Calculated properties

Ge3Si3N8 (Imm2), -4.5% [100] uniaxial strain
functional: PET-OMat-S (machine-learned potential)
ΔE vs. the undeformed cell: 31.88 meV atom⁻¹
σ_uniaxial (tensile > 0): -25.21 GPa

InGaN2 (P-4m2)
functional: PBE
V/N: 14.0 Å³/atom

GaIn2B3Sb6 (P3m1)
functional: PBEsol
formation energy from the elements: 0.39 eV atom⁻¹

In2AlAs3 (P3m1)
functional: GW (G0W0 from PBE)
calculated direct band gap: 0.771 eV

ZrTiH2 (Pmmm), +1% biaxial strain in the (010) plane
functional: PBE
length of lattice vector a: 3.099 Å
b lattice parameter: 3.122 Å
c-axis length: 4.847 Å
density: 4.996 g cm⁻³
average nearest-neighbor distance ⟨dNN⟩: 1.938 Å
minimum first-shell coordination distance d_min of Ti: 1.902 Å

CoNiAl2 (P4/mmm), at 16 GPa
functional: r²SCAN
remark: without LO-TO splitting
highest phonon wavenumber at q = 0 (without LO–TO splitting): 444 cm⁻¹

VSnS4, 2D form, uniaxial ΔL/L0 = +2% along the in-plane direction orthogonal to a shortest lattice vector
functional: PBEsol
length of lattice vector a: 3.379 Å
b lattice parameter: 6.346 Å
average nearest-neighbor distance ⟨dNN⟩: 2.401 Å
distance between the outermost atomic planes: 2.843 Å
minimum first-shell coordination distance d_min of S: 2.365 Å
maximum first-shell S–neighbour separation r_max: 2.609 Å

GdScTe2 (R-3m), +1.6% [1-100] uniaxial strain
functional: PBEsol
remark: doubtful
near-Fermi-level density of states (DOS, window half-width ≈ 0.2 eV): 1.028 states/eV per atom
DOS spin polarization near EF: -45.58 %

SiTeO4 (Cmmm)
functional: HSE06@PBE
calculated direct band gap: 1.890 eV

Y2PCl3 (P4/mmm)
functional: PBEsol
length of lattice vector a: 5.471 Å
c-axis length: 5.230 Å
density: 3.342 g cm⁻³
average nearest-neighbor distance ⟨dNN⟩: 2.655 Å
minimum first-shell coordination distance d_min of Y: 2.615 Å
maximum first-shell Y–neighbour separation r_max: 2.736 Å

Zr3Ni3Sb4 (I-43d), at 5 GPa
functional: r²SCAN
remark: without LO-TO splitting
highest phonon wavenumber at q = 0 (without LO–TO splitting): 290 cm⁻¹

CaPbGe2O6 (P4/mmm), keeping the SrPbGe2O6 lattice
functional: PBE
remark: doubtful
near-Fermi-level density of states (DOS, window half-width ≈ 0.2 eV): 0.011 states/eV per atom

Zn2SSe (P3m1), at 2 GPa
functional: HSE06
calculated direct band gap: 2.845 eV

hcp Ag
functional: WC
near-Fermi-level density of states (DOS, window half-width ≈ 0.2 eV): 0.291 states/eV per atom

orthorhombic CrB
functional: LDA
V/N: 7.9 Å³/atom
experiment: volume 8.55 Å³/atom (diffraction)

HfTaNb2C4 (Cmmm), at 4.5 GPa
functional: PBEsol
near-Fermi-level density of states (DOS, window half-width ≈ 0.2 eV): 0.326 states/eV per atom

Pb2Rh2O5 (P4/mmm)
functional: MACE-MPA-0 (machine-learned potential)
V/N: 14.1 Å³/atom

AlB5P6 (P-6m2)
functional: PBE+D3(BJ)
density: 2.185 g cm⁻³
average nearest-neighbor distance ⟨dNN⟩: 1.938 Å
length of lattice vector a: 3.357 Å
c-axis length: 20.78 Å
average of the 3 shortest interatomic distances from the P site: 1.938 Å

NbMoAl4 (F222)
functional: SevenNet-l3i5 (machine-learned potential)
remark: without LO-TO splitting
highest phonon wavenumber at q = 0 (without LO–TO splitting): 344 cm⁻¹

In4Se3S, 2D form, +1.6% equibiaxial in-plane strain
functional: PBEsol
remark: doubtful
conduction band minimum below the vacuum level: 4.66 eV

Ta3MoSe8, 2D form
functional: LDA
average nearest-neighbor distance ⟨dNN⟩: 2.516 Å
distance between the outermost atomic planes: 3.605 Å
length of lattice vector a: 3.362 Å
b lattice parameter: 11.58 Å
average of the 6 shortest interatomic distances from the Mo site: 2.567 Å

TaSnSe4 (P-3m1), keeping the VSnSe4 lattice
functional: PBE+D3(BJ)
near-Fermi-level density of states (DOS, window half-width ≈ 0.2 eV): 0.328 states/eV per atom

Li4Y3GaSe8 (R3m)
functional: PBEsol
remark: doubtful: it includes the strain energy of another functional's geometry
formation energy from the elements: -1.21 eV atom⁻¹

PbSi4C3Ge2 (P3m1)
functional: PBEsol
calculated band gap: 0.00 eV

Ba2ZrTiO6 (Fm-3m), under biaxial strain of +4.5% in the (001) plane
functional: PET-OMAD-S+D3(BJ) (machine-learned potential)
V/N: 14.2 Å³/atom

SnSiO4 (P-421m), +0.75% biaxial strain in the (001) plane
functional: HSE06@PBE
calculated band gap: 3.53 eV

SnSi2O6 (C2), under biaxial strain of -1.5% in the (001) plane
functional: optB88-vdW
calculated direct band gap: 3.565 eV

BiIn2GaO6 (R3)
functional: PBEsol
hole effective mass (harmonic mean over directions): 2.656 m_e

K2Sn2Se5 (C2/c), at 1.5 GPa
functional: HSE06@PBE
calculated band gap: 1.67 eV

GeSb2Se4, 2D form
functional: rev-vdW-DF2
remark: doubtful
valence band maximum below the vacuum level: 5.81 eV

ScTeCl, 2D form, +1% uniaxial strain along the shortest lattice vector
functional: HSEsol
conduction band minimum below the vacuum level: 4.66 eV

Mg3P2 (Pn-3m), under biaxial strain of +1.5% in the (111) plane
functional: PBE
remark: without LO-TO splitting
highest phonon wavenumber at q = 0 (without LO–TO splitting): 370 cm⁻¹